First-principles data

formula  symmetry  case  functional  remark  highest phonon wavenumber at q = 0 (without LO–TO splitting) [1/cm]  experimental value
orthorhombic HgCd₅STe₅  Pmm2  -  Stillinger-Weber (force field)  without LO-TO splitting  352  -
tetragonal SnMn₈  I4/mmm  -  PET-OMat-S (machine-learned potential)  without LO-TO splitting  313  -
orthorhombic Zn₃HgSe₂Te₂  Pmm2  -  r2SCAN meta-GGA  without LO-TO splitting  206  -
trigonal BeNa₂GeAs₂  P3m1  -  GGA-PBEsol  without LO-TO splitting  605  -
Zn4S2SeTe  P3m1  -  MACE-MPA-0 (machine-learned potential)  without LO-TO splitting  293  -
orthorhombic CO₂  Pbcn  -0.75% (100) biaxial strain  rVV10  without LO-TO splitting  2308  CO2 (alpha-CO2 (cubic), Pa-3): highest zone-centre phonon 2344 cm⁻¹ (film, 65 K, infrared transmission spectroscopy)
monoclinic TiSi₄C₄Sn  Cm  -  PET-MAD-S 1.6 (machine-learned potential)  without LO-TO splitting  884  -
trigonal AcLi₂NaP₂  P3̄m1  -  PET-OMat-S (machine-learned potential)  without LO-TO splitting  363  -
tetragonal Ni₄Pt  I4/mmm  -  GGA-PBEsol  without LO-TO splitting  280  -
Pt5CuP  P4/mmm  -  PET-OMat-S (machine-learned potential)  without LO-TO splitting  323  -
AlB2-type HfB₂  P6/mmm  +1% uniaxial strain parallel to [0001]  CHGNet 0.3.0 (machine-learned potential)  without LO-TO splitting  752  -
C10H4Cl4N2O2  C2/c  at 3 GPa  rVV10  without LO-TO splitting  3129  -
triclinic C₃₀H₃₂N₂O₂  P1̄  under 4 GPa pressure  r2SCAN+D3(BJ)  without LO-TO splitting  3219  -
trigonal Ta₂Mg₄O₉  P321  -  SevenNet-l3i5 (machine-learned potential)  without LO-TO splitting  798  Ta2Mg4O9 (P-3c1): highest zone-centre phonon 823 cm⁻¹ (powder, 84 K, Raman scattering)
tetragonal Al₃Zn₄Rh₄Ir₄Ge  P4̄2m  -  PET-OMAD-S (machine-learned potential)  without LO-TO splitting  364  -
triclinic C₁₇H₂₂B₁₀  P1̄  under 0.5 GPa pressure  r2SCAN+D3(BJ)  without LO-TO splitting  3225  -